Simulation summary

| compound | symmetry | case | functional | remark | result | measured |
|---|---|---|---|---|---|---|
| orthorhombic lanthanum indate | - | at the r2SCAN geometry | an optimally tuned hybrid with spin-orbit coupling | - | theoretical minimum direct energy gap 4.80 eV | - |
| rhombohedral bismuth(III) telluride | R3̄m | - | DFT-LDA | without LO-TO splitting | maximum zone-center phonon frequency (no LO-TO splitting) 140 cm⁻¹ | highest zone-centre phonon 133 cm⁻¹ (rhombohedral, 300 K, Raman) |
| rhombohedral AsI₃ (arsenic(III) iodide) | R3̄ | - | vdW-DF3-opt2 | it relaxed far from the starting structure | theoretical minimum direct energy gap 1.93 eV | - |
| α-cadmium phosphide | P4₂/nmc | at the r2SCAN geometry | G₀W₀@HSE06 | - | theoretical minimum direct energy gap 0.61 eV | band gap 0.5 eV |
| rhombohedral VCl₃ (vanadium(III) chloride) | R3̄ | - | rev-vdW-DF2 | - | total magnetic moment per atom 0.50 μB per atom | - |
| B2 cesium bromide | - | - | r2SCAN0 | without LO-TO splitting | maximum zone-center phonon frequency (no LO-TO splitting) 70 cm⁻¹ | highest zone-centre phonon 76.39 cm⁻¹ (measured phonon dispersion) |
| PrNi5 | P6/mmm | - | PBE+D3 | - | E_f -0.24 eV atom⁻¹ | formation enthalpy -160.6 kJ/mol (CaCu5 type) |
| tetragonal CaWO₄ (calcium tungsten oxide) | I4₁/a | - | hybrid DFT (HSE06) | - | V/N 13.1 Å³ per atom | volume 13.03 Å³/atom (diffraction) |
| CsCl-type thallous bromide | Pm3̄m | - | BLYP | - | K0 16 GPa | bulk modulus 22.5 GPa |
| brucite magnesium dihydroxide | - | - | DFT (PBE) | the highest polar mode's | zone-center TO phonon frequency 3734 cm⁻¹ | - |
| Ba2BiInSe5 | Cmc21 | - | PBE0 | - | E_f -1.39 eV atom⁻¹ | - |
| rock-salt tantalum mononitride | - | - | vdW-DF3-opt2 | - | V/N 10.6 Å³ per atom | TaN (P6/mmm): volume 11.31 Å³/atom (diffraction) |